When tetragonal BeCu2GeSe4 [I-42m, #121] is calculated with r2SCAN+rVV10, the mean atomic volume is 20.0 A^3/atom.
When trigonal C3HfZr2 [P3m1, #156] (biaxial ε∥ = +0.8%, (0001) plane) is calculated with LDA (VWN), the calculated VBM–CBM gap is 0.37 eV.
We ran r2SCAN+rVV10+SOC on hexagonal ordered Mo0.5W0.5Te2 [P-6m2, #187] (superlattice period 1 + 1) and found that its mean atomic volume is 25.7 A^3/atom.
We ran DFT-LDA on tetragonal Au2SnTe4Zn [I-4, #82] and found that its formation energy from the elements is -0.11 eV atom⁻¹.
When AlBAs2 [P-4m2] (+0.75% biaxial strain in the (001) plane) is calculated with RS-DDH, the calculated VBM–CBM gap is 1.16 eV.
When Zr2TiN3 [Immm] is calculated with MACE-MPA-0 (machine-learned potential), the VRH shear modulus G is 126.2 GPa, the VRH Young's modulus is 323.5 GPa, the Poisson's ratio (Voigt–Reuss–Hill average) is 0.281, the longitudinal sound speed in the polycrystalline material is 7.942 km/s, the S-wave velocity of the polycrystalline material is 4.381 km/s and the θD from elastic constants is 644.7 K.
When RuCo2Ag [P3m1] (at 3 GPa) is calculated with PET-OMat-S (machine-learned potential), the lowest zone-centre optic mode frequency (negative when imaginary) is 65.74 cm^-1.
We ran DFT (PBEsol) on rutile FeO2 (remark: not the ground state; doubtful) and found that its average DOS within approximately ±0.4 eV of the Fermi level is 0.910 states/eV per atom and its highest zone-center phonon frequency of the computed cell is 787.1 cm^-1.
We ran BLYP on orthorhombic Cr3IrPt2Zr6 [Cmmm, #65] and found that its calculated VBM–CBM gap is 0.00 eV.
When wolframite InTaO4 [P2/c] (+1% biaxial strain in the (001) plane) is calculated with vdW-DF3-opt1, the mean atomic volume is 12.2 A^3/atom. In the lab, unstrained InTaO4 (P2/c) shows a volume of 11.98 Å³/atom (diffraction).
We ran PET-MAD-S 1.6+D3(BJ) (machine-learned potential) on orthorhombic Cl3HRb4 [Cmmm, #65] (4 GPa) and found that its mean atomic volume is 28.2 A^3/atom.
When Sn6STe5 [P-3m1] (-3% biaxial strain in the (10-10) plane) is calculated with DFT (PBEsol), the energy difference ΔE with respect to the unstrained lattice is 12.15 meV/atom and the mean in-plane normal stress in the tension-positive convention is -2.069 GPa.